Calculated properties

ordered InP0.5Sb0.5 [R3m] / PET-MAD-S 1.6 (machine-learned potential) (remark: without LO-TO splitting) / highest optical phonon frequency at Γ: 318 cm-1
K2CuF2Br2 [C2/m] / GGA-PBEsol / highest spin moment of any atom: 0.606 μB
CaMg7 [P-6m2] / GGA-PBEsol / atomic volume: 25 Å^3/atom
Ba2MgAgAu4Zn4 [C2/m] / GGA-PBEsol / atomic volume: 22 Å^3/atom
Au2In5Sn3 [P1] / r2SCAN meta-GGA / ω_max(Γ) of the simulation cell: 138.9 cm-1
ordered In0.5Sc0.5N [I-42d] / optB86b-vdW / atomic volume: 15 Å^3/atom
In4C2SSe [I-4] / GGA-PBEsol / calculated electronic band gap: 0.5 eV
TiNbC [R-3m] / SevenNet-0 (machine-learned potential) / Hill shear modulus: 63.73 GPa / aggregate Young's modulus Y (VRH): 166.6 GPa / elastic modulus C11: 287.7 GPa / elastic modulus C12: 102.7 GPa / elastic modulus C13: 81.07 GPa / elastic modulus C33: 211.8 GPa
Nb2CN [Cmc21] / r2SCAN meta-GGA / atomic volume: 11 Å^3/atom
Al3AsSb2 [P3m1] / PET-OMat-S (machine-learned potential) / bulk modulus: 53 GPa
In5NAs3Sb [R3m] / r2SCAN meta-GGA / ΔH_f: -0.1 eV/atom
FeCoNi2 [P4/mmm], -2% biaxial strain in the (001) plane / MACE-MPA-0 (machine-learned potential) / lowest ω_opt(Γ) (< 0 if imaginary): 182.2 cm-1
tI16-B2CO, at a pressure of 10 GPa / r2SCAN meta-GGA / atomic volume: 6 Å^3/atom
Ca3PbGa4O10 [P1] / HSE06 hybrid DFT / calculated electronic band gap: 3.4 eV
RbCl2 [I4/mmm] / PBEsol+D3(BJ) / ΔH_f: -1.7 eV/atom
LaFeAl4Ge2 [R-3m] / HSE12 / DOS near E_F (about ±0.2 eV): 0.244 states/eV per atom
AuPd4 [I4/mmm] / HSE06 hybrid DFT / atomic volume: 16 Å^3/atom
In7P6Sb [R3m], +3% shear strain between [1-100] and [11-20] / PBE0+SOC / calculated smallest direct gap: 0.395 eV / strain energy per atom: 3.007 meV/atom / shearing stress: 1.183 GPa
Li2TiN2 [P-3m1], +2.4% uniaxial strain along [1-100] / rev-vdW-DF2 / calculated smallest direct gap: 1.327 eV
MgTi2Au3 [P4/mmm] / r2SCAN meta-GGA / ΔH_f: -0.5 eV/atom
In3AlP3Sb [R3m] / GGA-PBEsol / elastic modulus C33: 118.1 GPa / elastic modulus C44: 26.97 GPa / isotropic Poisson ratio (VRH): 0.292 / empirical-model Hv: 4.581 GPa / polycrystalline P-wave velocity: 4.710 km/s / transverse elastic wave velocity in the polycrystal: 2.551 km/s
WP2 [Cmc21], +2% biaxial strain in the (001) plane / HSE06 hybrid DFT / calculated electronic band gap: 0.0 eV; vs observed: unstrained WP2 (Cmc21): band gap = 0 eV (a metal, no gap)
ScZrN2 [P4/mmm] / HSE06 hybrid DFT (remark: without LO-TO splitting) / highest optical phonon frequency at Γ: 523 cm-1
BiTeF [P63mc], +1% biaxial strain in the (0001) plane / AM05 (remark: without LO-TO splitting) / highest optical phonon frequency at Γ: 209 cm-1